Calculated properties

formula	space group	system	method	remark	result	measured
TiMnRu2	P4/mmm	-	GGA-PBEsol	-	bulk modulus 235 GPa	-
BeGePAs	I212121	-	r²SCAN	-	hole mass (harmonic mean over directions) 0.240 m_e	-
ZnRh2In	Fm-3m	-	r²SCAN	without LO-TO splitting	top optical phonon 207 cm-1	-
Cu2CdSiS2Te2	C2	-2% uniaxial strain along [001]	r²SCAN	-	energy relative to the unstrained cell 1.393 meV/atom; uniaxial stress, positive in tension -0.940 GPa	-
TiTa2Ru	I4/mmm	-	GGA-PBEsol	-	volume 16 Å³/atom	-
LiBiTi2O6	Pmm2	-	GGA-PBEsol	doubtful	hole mass (harmonic mean over directions) 1.766 m_e	-
In4NAs2P	P3m1	-	HSE	-	computed band gap 0.0 eV	-
TiNi2Cu	I-4m2	-	GGA-PBEsol	-	phonon-limited resistivity at 300 K 10 μΩ cm	-
Mo3PdSe8	R-3	-	HSE	-	net moment 0.3 μB/atom	-
MgCd4SeS4	I-4	-	PBEsol+D3(BJ)	doubtful: it includes the strain energy of another functional's geometry	energy of mixing from MgCd4S5 and MgCd4Se5 in the I-4 structure -3.086 meV/atom	-
Na3Ta2NbO9	Cmmm	-	HSE	-	computed band gap 3.5 eV	-
AgAu2Al	Cm	-	GGA-PBEsol	doubtful: it relaxed to a cell whose proportions differ from the given one's by over 8%	density of states within about 0.2 eV of the Fermi level 0.241 states/eV per atom; mean Fermi velocity 9.432 10⁵ m/s; shear modulus (Hill average) 34.26 GPa; Young's modulus (Hill average) 95.15 GPa; Drude plasma energy (mean over directions) 6.542 eV; resistivity times mean free path, ρλ (mean over directions) 12.33 10⁻¹⁶ Ω m²	-
Ag2CuSbSe4	I-42m	-	PET-OMat-S (machine-learned potential)	-	volume 27 Å³/atom	-
Cd2HgZn2Se5	R3m	-	GGA-PBEsol	-	bulk modulus 55 GPa	-
SiH3Br	Cmc21	at 4 GPa	LDA	doubtful: it relaxed to a cell whose proportions differ from the given one's by over 8%	lowest optical phonon at the zone centre (negative if imaginary) 55.31 cm⁻¹	-
Y3ZrO	Pm-3m	-	LDA	-	lowest optical phonon at the zone centre (negative if imaginary) 136.5 cm⁻¹	-
V2Re	P-3m1	-	HSE	doubtful: it includes the strain energy of another functional's geometry	energy of formation -0.4 eV/atom	-
Sr2Se5S	P1	-	LDA	doubtful: it includes the strain energy of another functional's geometry	energy of formation -1.0 eV/atom	-
TaTiSi4	Amm2	-	r²SCAN	-	volume 14 Å³/atom	-
cubic ZrN	-	-1.6% biaxial strain in the (111) plane	AM05	-	volume 12 Å³/atom	unstrained ZrN (Fm-3m): volume 11.99 Å³/atom (diffraction)
Ba2SiS2Se2	P21/m	-	PET-OMat-S (machine-learned potential)	-	volume 30 Å³/atom	-
K2TlGaSe6	Cm	-	optB88-vdW	-	computed smallest direct gap 0.265 eV	-
Re4S5Se3	P3m1	on the lattice of W4S5Se3	rVV10	without LO-TO splitting	top optical phonon 346 cm-1	-
SrMgZnGa2	I-4m2	-	HSE	doubtful: it includes the strain energy of another functional's geometry	energy of formation -0.3 eV/atom	-
Ga3AlPAs3	R3m	at 4 GPa	B3PW91	-	computed smallest direct gap 2.486 eV	-
Cd5SSe3Te	R3m	-	r²SCAN	-	volume 29 Å³/atom	-
YbHgSn	P63mc	-2% biaxial strain in the (0001) plane	r²SCAN	-	computed band gap 0.0 eV	-
Ag5H4F	R-3m	-	PET-MAD-S 1.6 (machine-learned potential)	without LO-TO splitting	top optical phonon 727 cm-1	-
Mg6TeS5	Cm	-	rVV10	-	mean electron mass 0.24 m_e	-
NaHF	C2/m	-	GGA-PBEsol	-	lowest optical phonon at the zone centre (negative if imaginary) 101.7 cm⁻¹; mean electronic relative permittivity 1.803; long-wavelength refractive index (mean over directions) 1.343	-
zinc-blende GaSb	-	+2% biaxial strain in the (001) plane, other dimensions held	GGA-PBEsol	-	lowest optical phonon at the zone centre (negative if imaginary) 208.1 cm⁻¹	-
Au3Tl2InO6	C2/m	-	r2SCAN+D3(BJ)-ATM	-	computed band gap 0.0 eV	-